At the rev-vdW-DF2 level, Tl2SrO2 (R-3m) shows a volume of 21 Å³ per atom.
According to r²SCAN+rVV10, CO₂-I has a volume of 13 Å³ per atom. Experimentally, it has a volume of 14.82 Å³/atom (150 K, diffraction).
At the r²SCAN+rVV10 level, monoclinic CaTe₆Y₂Zr (C2/m) shows a volume of 33 Å³ per atom.
At the DFT-r2SCAN level, V11S21 (R-3) shows a volume of 18 Å³ per atom.
According to DFT-r2SCAN, orthorhombic AuGe₅Pt₅SnTi₅Y (Pmm2) has a volume of 19 Å³ per atom.
According to DFT-r2SCAN, orthorhombic O₃₇Zr₃₆ (Amm2) has a volume of 13 Å³ per atom.
According to DFT-r2SCAN, TaNb7O20 (Immm) has a volume of 14 Å³ per atom.
At the DFT-r2SCAN level, tetragonal Pb₂Ru₂Zr₃ (I4/mmm) shows a volume of 22 Å³ per atom.